Calculated properties

formula	symmetry	system	method	remark	result	lab value
CaCo₃B₂	P6/mmm, no. 191	lutetium atom occupying a calcium lattice site, 1 in every 6 substituted	r2SCAN	-	lattice constant a 5.145 Å; lattice constant c 2.755 Å; mean distance from the doped site to its 20 nearest neighbours 2.907 Å; change in volume per atom -0.304 %	-
WIr3Co2	C2/m	(110) surface, 7.6 Å film	r2SCAN	-	work function 4.8 eV	-
Mn₂AlGaGe₂	Imma, no. 74	-	r2SCAN	-	Poisson's ratio (Hill average) 0.213; longitudinal speed of sound in a polycrystal 5.343 km/s; transverse speed of sound in a polycrystal 3.227 km/s; elastic Debye temperature 430.9 K	-
Hf₂Nb₂CN₂ (100)	Imm2, no. 44	11.0-Å-thick slab	HSE03	doubtful: it includes the strain energy of another functional's geometry	surface energy 1.7 J/m²	-
WAl₅	P6₃22, no. 182	sodium atom occupying a tungsten lattice site, 1 in every 8 substituted	r2SCAN+SOC	-	density of states within about 0.4 eV of the Fermi level 0.240 states/eV per atom	-
Rb2LiAlF6	P-3m1	-	SevenNet-l3i5 (machine-learned potential)	-	volume 16 Å³ per atom	-
TaRuGe (112̄0)	P6̄m2, no. 187	4.3-Å-thick slab	r2SCAN+rVV10	doubtful	density of states within about 0.2 eV of the Fermi level 0.998 states/eV per atom	-
diyttrium carbide electride (112̄0)	-	5.3-Å-thick slab	LDA	-	work function 3.1 eV	Y2C (R-3m): work function = 2.9 eV (polycrystal, photoelectron spectroscopy)